First-principles data

The (100) surface of Ca3Au [Pnma] (3.9 Å film) was studied in PBEsol, where its calculated band gap equals 0.00 eV.
Within PW91, ZrV2Si6 [C222, no. 21] is found to have a calculated band gap of 0.00 eV.
The (11-20) face of CuPt-ordered GaAs0.5Sb0.5 (film thickness 6.4 Å) was studied in PBE+D3(BJ), where its calculated band gap equals 0.17 eV. As measured, bulk GaAs0.5Sb0.5 (alloy, F-43m) has a band gap of 0.81 eV.
An atomically thin sheet of 3R-MoTe2 [R3m, no. 160] (3-layer slab) was studied in LDA, where its calculated band gap equals 0.82 eV. As measured, MoTe2 (P63/mmc) has an optical gap of 1.1 eV (nanostructure, 1 layer, absorption spectrum).
wurtzite AlAs [P63mc] was studied in PBE+D3(BJ), where its calculated band gap equals 1.68 eV. In the lab, AlAs (zincblende, F-43m) shows a band gap of 2.15 eV (300 K, indirect).
Within HSE06@PBE, ordered Sn0.25Si0.75O2 [Immm, no. 71] is found to have a calculated band gap of 5.70 eV.
Within HSE06@PBE, the (001) face of low cristobalite (SiO2) (film thickness 5.3 Å) is found to have a calculated band gap of 5.24 eV. In experiments on bulk SiO2 (phase not stated), the band gap is 8.6 eV (bulk).
HfTiO4 [I41/a] was studied in HSEsol, where its calculated band gap equals 4.83 eV. In experiments on HfTiO4 (orthorhombic, Pbcn), the optical gap is 3.42 eV (film, as deposited, indirect allowed transition, XPS Hf:Ti 0.48:0.52, optical absorption).
The (110) face of cubic InP [F-43m, no. 216] (film thickness 8.4 Å) was studied in HSE06@PBE, where its calculated band gap equals 1.79 eV. Experimentally, bulk InP (zincblende, F-43m) has a band gap of 1.29 eV (300 K).
The (010) face of InAlO3 [Cc, no. 9] (film thickness 9.2 Å) was studied in HSE06@PBE, where its calculated band gap equals 3.68 eV.
Within r2SCAN+rVV10, an atomically thin sheet of WSeTe [P6_3mc, no. 186] (3-layer slab) (remark: doubtful: the gap is so narrow that the bands may be crossed or inverted) is found to have a calculated band gap of 0.07 eV.
Within HSE06+D3(BJ), Al3InSb3As [R3m, no. 160] is found to have a calculated band gap of 1.14 eV.
Sb7AsS12 [Pm, no. 6] was studied in PBE0@PBE, where its calculated band gap equals 2.24 eV.
Within PBE, an atomically thin sheet of VSnSSe3 [Cm, no. 8] (1L nanosheet) is found to have a calculated band gap of 0.00 eV.
The (110) face of beta-Cu2P2O7 [C2/m, no. 12] (film thickness 10.4 Å) was studied in r2SCAN, where its calculated band gap equals 0.69 eV.
The (010) face of LiAuAsCl [Pmmn, no. 59] (film thickness 9.5 Å) was studied in PBE+D3(BJ), where its calculated band gap equals 0.00 eV.
MgCr2Se4 [Fd-3m, no. 227] was studied in PBEsol, where its calculated band gap equals 0.75 eV.
The (11-20) face of NbP [P-6m2, no. 187] (film thickness 4.9 Å) was studied in MS2, where its calculated band gap equals 0.00 eV. Experiment gives bulk NbP (I41md) a band gap of 0 eV (a metal, no gap).
Within HSE06@PBE, Ca2NBr [R-3m, no. 166] is found to have a calculated band gap of 3.75 eV.
Hf2ZrTiO8 [C222, no. 21] was studied in HSE06, where its calculated band gap equals 4.49 eV.
The (010) surface of MgZnO2 [Pmc21] (16.8 Å film) was studied in revPBE+D3(BJ), where its calculated band gap equals 1.74 eV. Experimentally, MgZnO2 (alloy, P63mc) has a band gap of 4.5 eV (film).
An atomically thin sheet of B4N3P [R-3m, no. 166] (2-layer slab) was studied in HSE06@PBE, where its calculated band gap equals 4.04 eV.
Within LDA, the (010) surface of TaW [Cmmm] (9.2 Å film) is found to have a calculated band gap of 0.00 eV.
Within r2SCANh, HfSiO4 [Cmmm, no. 65] is found to have a calculated band gap of 3.34 eV. In experiments on HfSiO4 (amorphous), the band gap is 6.0 eV.
InS [P6_3/mmc, no. 194] was studied in HSEsol, where its calculated band gap equals 1.58 eV. When InS (orthorhombic, Pnnm) is measured, the band gap is 2.11 eV (single crystal, 10 K, optical absorption).
A sheet of Hf2SSe3 [P-3m1] (1 layer) was studied in HSE06@PBE, where its calculated band gap equals 1.50 eV. Experimentally, bulk Hf2SSe3 (alloy, P-3m1) has a band gap of 1.35 eV (300 K, optical absorption edge).
Within HSEsol, an atomically thin sheet of ZrWS4 is found to have a calculated band gap of 0.00 eV.
Within HSE06@PBE, δ-GaSe [P6_3mc, no. 186] is found to have a calculated band gap of 1.70 eV. Measurements on GaSe (P63mc) find a band gap of 3.0 eV (film, 2 layers, 77 K, scanning tunnelling spectroscopy).
The (10-10) face of KTlCl2 [P-3m1, no. 164] (film thickness 15.0 Å) was studied in SCAN, where its calculated band gap equals 4.13 eV.
AgCu2 [P-3m1] was studied in PBEsol+D3(BJ), where its calculated band gap equals 0.00 eV.
Within HSE06, LaBiScAlO6 [R3, no. 146] is found to have a calculated band gap of 4.16 eV.
ordered Sn0.75Si0.25O2 [P2/m, no. 10] was studied in PBE, where its calculated band gap equals 1.13 eV.